Computed values

Within HSE06+D3(BJ), a 2D slab of GeSSe7Sn3 is found to have a theoretical bandgap of 1.2 eV.
Within DFT (LDA), O2W (P2_1/c) (in the unit cell of ZrO2) is found to have a theoretical bandgap of 0.0 eV.
B3NP2 (Imm2) (+1% equibiaxial strain in (100)) was studied in DFT (LDA), where its theoretical bandgap equals 0.7 eV.
In experiments on ClK (Fm-3m), the band gap is 8.7 eV (single crystal, direct). Within rSCAN, rock salt ClK (Fm-3m) is found to have a theoretical bandgap of 5.8 eV.
Within DFT-PBEsol, N2Pb2Zn (I4/mmm) (at 2.5 gigapascals) is found to have a theoretical bandgap of 0.0 eV.
Cu8NiPt3 (Pmmm) (+1.5% [100] uniaxial strain) was studied in r2SCAN+rVV10, where its theoretical bandgap equals 0.0 eV.
Within RPBE, AlGaN2 (P3m1) (at 3 gigapascals) is found to have a theoretical bandgap of 2.7 eV.
Within HSE06@PBE, GeSi2 (P-3m1) is found to have a theoretical bandgap of 1.1 eV.
Within PBE+D3, AlGaPSb (Pmm2) is found to have a theoretical bandgap of 0.2 eV.
Experiment gives S2Sn (berndtite, P-3m1) a band gap of 2.1 eV. S2Sn (Fd-3m) was studied in GW (G₀W₀@PBE), where its theoretical bandgap equals 1.8 eV.
Within LAK, FeLa4Mn3Si4 (Pmm2) is found to have a theoretical bandgap of 0.0 eV.
Within PBE+SOC, F4KSc (I-4m2) is found to have a theoretical bandgap of 6.0 eV.
CaPbRu2O6 (I-42m) was studied in DFT-PBEsol, where its theoretical bandgap equals 0.0 eV.
GeNbSi3W (Amm2) was studied in rSCAN, where its theoretical bandgap equals 0.0 eV.
When Te2Ti (P-3m1) at ambient pressure is measured, the band gap is 0 eV (metallic, no gap). 1T-Te2Ti (P-3m1) (at 4 gigapascals) was studied in optB88-vdW, where its theoretical bandgap equals 0.0 eV.
Measurements on Ge7Sn (alloy, Fd-3m) find a band gap of 0.44 eV (film, 295 K, micro-photoluminescence peak of the direct band-edge emission). Ge7Sn (Cm) (under +4.5% shear between [010] and [100]) was studied in DFT-PBE, where its theoretical bandgap equals 0.0 eV.
Measurements on SZn (P63mc) find a band gap of 3.85 eV (4H). 4H-SZn was studied in GW (G₀W₀@PBE), where its theoretical bandgap equals 3.4 eV.
Within HSE06@PBE, MgCd2Zn3O6 (Cm) is found to have a theoretical bandgap of 2.1 eV.
Within DFT-HSE06, CaCl6Pd (R-3) is found to have a theoretical bandgap of 2.3 eV.
WMoN2 (Pmc21) (-2.4% biaxial strain in the (010) plane) was studied in DFT-PBEsol, where its theoretical bandgap equals 0.0 eV.
Within PBE+D3(BJ), SnC7 (P-43m) is found to have a theoretical bandgap of 1.4 eV.
InGaSe2 (P-6m2) (-1.6% biaxial strain in the (0001) plane) was studied in r2SCAN+D3(BJ), where its theoretical bandgap equals 1.3 eV.
HfO4Zr (P-4m2) (+0.8% equibiaxial strain in (001)) was studied in DFT (LDA), where its theoretical bandgap equals 4.0 eV.
Within DFT-PBEsol, FeLaNi4 (P-6m2) (+2.4% biaxial strain in (11-20), no Poisson relaxation) is found to have a theoretical bandgap of 0.0 eV.